Simulation summary

Within r2SCAN, zinc tin oxide (Zn₃Sn₂O₇) (space group Cmc2₁, #36) is found to have a calculated band gap Eg of 1.88 eV. Within self-consistent phonons (a learned potential corrected by r²SCAN, on DFT's structure as the potential relaxed it when warm), KNO2 (space group Cm) (temperature: 300) is found to have a static frequency of the softest supercell mode at room temperature from SCPH with an r2SCAN-corrected MLIP of 24 cm^-1, a static-limit frequency of the lowest-lying mode that doubles the unit cell, from SCPH at room temperature with a machine-learned potential corrected to the r2SCAN level of 36 cm^-1, a static ω(Γ) of the lowest optical branch at room temperature (SCPH, ML potential corrected to r2SCAN) of 84 cm^-1, a static frequency of the softest zone-centre optic mode, when that mode is polar, from SCPH at room temperature using an r²SCAN-corrected interatomic potential of 84 cm^-1, a degree of anharmonicity at room temperature with zero-point vibrations included (SCPH, ML potential corrected to r2SCAN) of 0.42 and a SCPH atomic volume at room temperature using an r2SCAN-corrected potential of 18.77 Å^3/atom. In the lab, it shows a volume of 18.41 Å³/atom (diffraction). Within r2SCAN, Ni₁₃Zn₃ intermetallic (space group Amm2, #38) is found to have a ΔHf of -0.07 eV atom⁻¹. cobalt nickel silicide (Co₃NiSi₈) (space group Pm3̄m, #221) was studied in linear response in r²SCAN, where its electron-phonon mass enhancement parameter λ at the r2SCAN level, after any spin-orbit coupling correction equals 0.30.